First-principles data

compound & symmetry & system & theory & result & measured \\
\hline
anti-PbCl2-type dirubidium sulfide & - & - & r²SCAN & incompressibility 17 GPa & - \\
BaMg2O3 & Cmc21 & - & AFQMC on cohesion (with the RPA's size correction) & AFQMC cohesive energy 5.069 eV atom⁻¹; relative correlation contribution to the cohesive energy 33 % & - \\
antimony dioxide & No. 33 & - & derived from r²SCAN and from the RPA on the volume (on r²SCAN's orbitals) & RPA contraction 1.2 % & - \\
cotunnite-type strontium dihydride(111) slab & - & - & r²SCAN & surface energy 0.57 J/m² & - \\
MnFe7 & Fm-3m & (110) surface & r²SCAN & surface energy 2.24 J/m² & - \\
ZnAs2 & P21/c & - & DD-r²SCANH with spin-orbit coupling & calculated band gap 0.91 eV & band gap = 1.05 eV (monoclinic, exciton optical spectroscopy) \\
Sc$_{2}$Si$_{4}$Ti$_{3}$ & No. 14 & - & r²SCAN & E$_{f}$ -0.87 eV atom⁻¹ & - \\
Al$_{8}$Co$_{2}$Fe & No. 71 & - & r²SCAN & shear modulus μ 81 GPa; Young modulus 202 GPa & - \\
Ba4Ir2O9 & P321 & - & r²SCAN & shear modulus μ 34 GPa; Young modulus 90 GPa & - \\
full-Heusler AlCo$_{2}$Fe(110) slab & - & - & r²SCAN & E$_{vac}$ − E$_{F}$ 4.77 eV & - \\
AsCaLi & No. 62 & - & HSE & E (HSE06) 85 GPa; shear modulus μ 35.9 GPa; bulk modulus K at the HSE06 level 45 GPa; polycrystalline Poisson's ratio 0.187 & - \\
O$_{5}$PbTi$_{2}$ & No. 59 & - & r²SCAN+U & mass density 5.79 g/cm³; formation energy ΔE$_{cp}$ relative to the most competing phases 45 meV/atom & - \\
CoGa$_{2}$(101) slab & No. 123 & spin-unpolarized & r²SCAN+rVV10 & E$_{vac}$ − E$_{F}$ 4.54 eV & - \\
Ba2Bi2O2Te3 & C2/m & - & HSE06 with spin-orbit coupling & calculated band gap 1.01 eV & - \\
magnesium antimonate & No. 60 & - & HSE & calculated minimum direct band gap 2.64 eV; mass density 5.96 g/cm³; formation energy ΔE$_{cp}$ relative to the most competing phases 108 meV/atom & MgSb2O6 (P42/mnm): optical gap = 4.05 eV (the middle of three measurements from 3.86 to 4.3 eV, at an unstated temperature); MgSb2O6 (byströmite, P42/mnm): density = 5.99 g/cm³ (calculated from X-ray cell) \\
BiSbTe & No. 62 & - & HSEsol & mass density 8.01 g/cm³; formation energy ΔE$_{cp}$ relative to the most competing phases 59 meV/atom & - \\